First-principles data

## ScTlGeBr6 (P312)
PET-MAD-S 1.6 (machine-learned potential) results
remark: without LO-TO splitting
top optical phonon: 243 cm⁻¹

## Ta2Pd (I4/mmm)
DFT (PBEsol) results
remark: without LO-TO splitting
top optical phonon: 173 cm⁻¹

## CaSnTe2 (R-3m)
DFT (r2SCAN) results
remark: without LO-TO splitting
top optical phonon: 182 cm⁻¹

## Mn2Fe7 (P-31m)
DFT (r2SCAN) results
remark: not the ground state; doubtful: the cells may be in different spin or electronic states, so their differences needn't come from the stated change; without LO-TO splitting
top optical phonon: 291 cm⁻¹

## A15 V3Sn, [110] axis strained uniaxially by -1.5%
PET-MAD-S 1.6 (machine-learned potential) results
remark: without LO-TO splitting
top optical phonon: 267 cm⁻¹

## β′-MoO3, strained +6.75% in shear between [010] and [001]
DFT (r2SCAN) results
remark: without LO-TO splitting
top optical phonon: 1026 cm⁻¹
measured: unstrained MoO3 (alpha, orthorhombic layered, Pnma): highest zone-centre phonon 992 cm⁻¹ (300 K, micro-Raman)

## Hf6N2O (P-31m), P = 7.5 GPa
DFT (PBEsol) results
remark: without LO-TO splitting
top optical phonon: 563 cm⁻¹

## In2Al3As4Sb (R3m)
DFT (r2SCAN) results
remark: without LO-TO splitting
top optical phonon: 377 cm⁻¹

## ScY2AlN4 (R-3m)
DFT (PBEsol) results
remark: without LO-TO splitting
top optical phonon: 639 cm⁻¹

## YLaNi4Ga2 (P-6m2)
SevenNet-l3i5 (machine-learned potential) results
remark: without LO-TO splitting
top optical phonon: 230 cm⁻¹

## cubic InN
DFT (PBEsol) results
remark: without LO-TO splitting
top optical phonon: 451 cm⁻¹
measured: InN (F-43m): highest zone-centre phonon 457 cm⁻¹ (film, Raman scattering)

## TiS (P63/mmc), -2.4% biaxial strain in the (10-10) plane
DFT (r2SCAN) results
remark: without LO-TO splitting
top optical phonon: 371 cm⁻¹

## stannite-type Cu2ZnGeTe4, -4.5% strain along [110], no Poisson relaxation
DFT (PBEsol) results
remark: without LO-TO splitting
top optical phonon: 235 cm⁻¹

## Sr6AlFeO2 (Fm-3m)
DFT (r2SCAN) results
remark: doubtful: the run may have ended in a false, metastable or unconverged electronic or spin state; without LO-TO splitting
top optical phonon: 236 cm⁻¹

## orthorhombic LaYO3 (Pnma), +1.2% biaxial strain in the (001) plane
DFT (PBEsol) results
remark: without LO-TO splitting
top optical phonon: 596 cm⁻¹

## Ga2NSb (Pmc2_1)
DFT (PBEsol) results
remark: without LO-TO splitting
top optical phonon: 557 cm⁻¹

## ScPtPd2 (P4/mmm)
MACE-MPA-0 (machine-learned potential) results
remark: without LO-TO splitting
top optical phonon: 205 cm⁻¹

## Al3TaO7 (C222_1)
HSEsol results
remark: without LO-TO splitting
top optical phonon: 1000 cm⁻¹

## Ni2HfGe2 (I4/mmm)
AM05 results
remark: without LO-TO splitting
top optical phonon: 317 cm⁻¹

## antiperovskite Ti3AlC, [110] axis strained uniaxially by +1.5%
SevenNet-l3i5 (machine-learned potential) results
remark: without LO-TO splitting
top optical phonon: 601 cm⁻¹

## RuRh2Pt (I-4m2), [001] axis strained uniaxially by +1.5%
hybrid DFT (HSE06) results
remark: without LO-TO splitting
top optical phonon: 216 cm⁻¹

## CsHI2 (I4/mcm)
PBEsol+D3(BJ) results
remark: without LO-TO splitting
top optical phonon: 1071 cm⁻¹

## SnPS3 (R-3), [11-20] axis strained uniaxially by -3%
rVV10 results
remark: without LO-TO splitting
top optical phonon: 526 cm⁻¹

## IrCu8 (I4/mmm)
DFT (PBEsol) results
remark: without LO-TO splitting
top optical phonon: 246 cm⁻¹

## Al2Te3 (Imm2)
DFT (r2SCAN) results
remark: without LO-TO splitting
top optical phonon: 353 cm⁻¹

## AgIn2AsTe2 (I-4m2)
PET-MAD-S 1.6 (machine-learned potential) results
remark: without LO-TO splitting
top optical phonon: 204 cm⁻¹

## SrSb2SnO6 (R3), +4.5% strain along [0001], no Poisson relaxation
DFT (PBEsol) results
remark: without LO-TO splitting
top optical phonon: 663 cm⁻¹

## SnHfSi2O7 (C2)
SevenNet-0 (machine-learned potential) results
remark: without LO-TO splitting
top optical phonon: 950 cm⁻¹

## HfTi4S10 (C2/m), (001) in-plane biaxial strain of +1.6%
rVV10 results
remark: without LO-TO splitting
top optical phonon: 345 cm⁻¹

## CaYAsS (R3m)
PET-OMat-S (machine-learned potential) results
remark: without LO-TO splitting
top optical phonon: 233 cm⁻¹

## B2NP (P-4m2), P = 6 GPa
GFN1-xTB (tight binding) results
remark: without LO-TO splitting
top optical phonon: 929 cm⁻¹

## Mo3WN4 (P-6m2), [11-20] axis strained uniaxially by +1.6%
DFT (r2SCAN) results
remark: without LO-TO splitting
top optical phonon: 586 cm⁻¹